Computed values

formula  symmetry  case  expt.  functional  remark  result
InAlPSb  P21/m  -  -  HSE06  -  formation energy -0.13 eV/atom
TiIrRhCd  F-43m  -  -  r2SCAN  -  density of states within about 0.2 eV of the Fermi level 0.218 states/eV per atom; mean Fermi velocity 4.011 10⁵ m/s
InGa4PAs4  R3m  under an applied pressure of 4 GPa  -  r2SCAN  -  volume 22.2 Å³/atom
RbKSnCl6  I-4  -  -  r2SCAN  -  formation energy -1.74 eV/atom
PtLi7  Fm-3m  +3% biaxial strain in the (001) plane  -  r2SCAN  doubtful: the k-mesh, or the interpolation on it, may be too coarse  density of states within about 0.2 eV of the Fermi level 0.339 states/eV per atom
BeCdSi2As4  I-4  -  -  PBEsol  -  volume 21.2 Å³/atom
Ce3Pt4Ge2Si2  Immm  under an applied pressure of 6 GPa  -  HSE06  -  computed band gap 0.00 eV
VPO5  P4/nmm  started as P4/nmm  VPO5 (phase not stated): formation enthalpy = -1658.5 kJ/mol (298 K)  r2SCAN  -  formation energy -2.45 eV/atom
BaCa2Ag3O6  C2/m  -  -  r2SCAN  -  mean distance from the Ca site to its 8 nearest neighbours 2.636 Å
Fe9Al8In4  P1  (100) in-plane biaxial strain of +2.25%  -  HSE06  -  magnetic moment 0.99 μB/atom
LN-type zinc metastannate  -  -  -  PBEsol  -  volume 11.3 Å³/atom
413 MAX phase Ti4AlN3  -  (0001) in-plane biaxial strain of +2.4%  unstrained Ti4AlN3 (P63/mmc): volume = 11.33 Å³/atom (diffraction)  GFN1-xTB (tight binding)  -  volume 10.5 Å³/atom
SnVMoS6  P3m1  under an applied pressure of 3 GPa  -  TASK  -  density of states within about 0.2 eV of the Fermi level 0.259 states/eV per atom; spin polarisation near the Fermi level 54.79 %; largest spin moment on one atom 1.457 μB
Zr6FeCu5  Immm  -  -  HSE06  -  computed band gap 0.00 eV
BaYCu2Si2  P-3m1  -  -  LDA  -  computed band gap 0.00 eV
Hf2SiGeO8  Cmmm  -  -  MACE-MPA-0 (machine-learned potential)  -  lowest optical phonon at the zone centre (negative if imaginary) 54.71 cm⁻¹
MgZrTe2  P63/mmc  -  -  MACE-MPA-0+D3(BJ) (machine-learned potential)  -  shear modulus (Hill average) 43.17 GPa; Young's modulus (Hill average) 108.5 GPa; elastic constant C11 109.3 GPa; elastic constant C12 38.72 GPa; elastic constant C13 59.66 GPa; elastic constant C33 150.3 GPa
NbSnS2Se2  P-3m1  -  -  rev-vdW-DF2  -  lattice constant a 3.588 Å; lattice constant c 11.97 Å; density 5.397 g/cm³; mean distance to the nearest neighbour 2.600 Å
Cs4Au2AsSb  Amm2  -  -  r2SCAN  -  volume 39.8 Å³/atom
Li2AgF3  P-3m1  -  -  r2SCANh  -  computed smallest direct gap 3.822 eV; median energy of the optical transitions 11.91 eV
FeAu2In  Pmmm  ε_[100] = +1.5%, uniaxial  -  r2SCAN  -  magnetic moment 0.00 μB/atom
Bi3SbV4O16  P2  (100) in-plane biaxial strain of +1.6%  -  PBEsol  -  electron effective mass 1.42 m_e
Nb8Au  I4/mmm  (001) in-plane biaxial strain of -1%  -  PBEsol  -  volume 17.3 Å³/atom
RuCoNiCu2Al5  Amm2  ε_[001] = -3.6%, uniaxial  -  r2SCAN  -  density of states within about 0.2 eV of the Fermi level 0.236 states/eV per atom; spin polarisation near the Fermi level 10.61 %; largest spin moment on one atom 0.698 μB